Benchmark for KLaO2 (R-3m)

Lattice constant a: calculated: LDA 3.663 Å; PBE 3.731 Å; PBEsol 3.69 Å | measured: 3.7 Å (α-NaFeO2 type, X-ray powder diffraction)
Density: calculated: HSE06 4.69 g/cm³; r²SCAN+U 4.69 g/cm³; PBE 4.59 g/cm³; HSEsol 4.83 g/cm³; LDA 4.965 g/cm³; r²SCAN 4.69 g/cm³; PBEsol 4.788 g/cm³; r²SCANh 4.7 g/cm³; r²SCAN+rVV10 4.76 g/cm³ | measured: 4.72 g/cm³ (α-NaFeO2 type, X-ray density)
Lattice constant c: calculated: PBE 18.89 Å; LDA 18.14 Å; PBEsol 18.53 Å | measured: 18.71 Å (α-NaFeO2 type, X-ray powder diffraction)
Volume: calculated: PBE+D3 18.59 Å³/atom; PBE 19 Å³/atom; PBEsol 18.21 Å³/atom; LDA 17.55 Å³/atom; SevenNet-0+D3(BJ) (machine-learned potential) 18.37 Å³/atom; r²SCAN 18.6 Å³/atom; PET-OMat-S+D3(BJ) (machine-learned potential) 18.39 Å³/atom; BLYP 19.58 Å³/atom; LAK 18.92 Å³/atom; r²SCAN+U 18.6 Å³/atom; PET-MAD-S 1.6 (machine-learned potential) 18.53 Å³/atom; r²SCAN+D3(BJ) 18.3 Å³/atom; HSE06 18.59 Å³/atom; HSEsol 18.06 Å³/atom | measured: 18.49 Å³/atom (diffraction)